Calculated properties

- rhombohedral Zn₃In₂Se₆ (R3): G0W0 from r2SCAN (with r2SCAN's spin-orbit coupling added) calculated direct bandgap Eg,dir (G0W0 with SOC) 2.09 eV, calculated difference between the direct and fundamental band gaps (G0W0+SOC) 0.00 eV
- monoclinic SrLaMgTaO₆ (P2₁): r²SCAN G 84 GPa, Young's modulus (Y) 212 GPa
- monoclinic Ga₂Ti₇O₆(201̄) surface (C2/m): r²SCAN (remark: on the O side of (20−1), with the saddle 0.49 eV below the gas) Ea(NH₃(g) dissociative adsorption, r2SCAN) 0.00 eV
- monoclinic CsNi(SCN)₃ (P2₁/c): r2SCAN+rVV10 maximum on-site magnetic moment 1.56 μB, magnetization 0.00 T, lowest energy among non-FM spin configurations, referenced to FM -1 meV per magnetic atom
- trigonal CaZrTeO₆ (P312): HSE06 calculated lowest direct bandgap 4.75 eV
- α-MnAs (P63/mmc): r²SCAN bulk elastic modulus 69 GPa [measured: bulk modulus 28.8 GPa (single crystal, Reuss value from compliances measured by Dörfler and Bärner)]
- orthorhombic AgPtAsS₂(130) surface (Cmc2₁): r²SCAN r2SCAN molecular adsorption energy of CH₄ -0.10 eV
- PrB12 (Fm-3m), (331) surface: r²SCAN work function Φ 3.80 eV
- cubic Hf₃Zn₃O(311) surface (Fd3̄m): r²SCAN E_surf 1.70 J/m^2
- monoclinic SrGa₂As₂ (P2/m): r²SCAN G 41 GPa, Young's modulus (Y) 99 GPa
- trigonal SrBi₂O₆(0001) surface (P3̄1m): r²SCAN ionisation energy 5.59 eV
- V4SiC2 (Cmcm), dilute W solute: PBEsol solution energy of W 0.20 eV, enthalpy of solution of W at saturation 0.20 eV, W solute misfit volume ΔV 2.2 Å³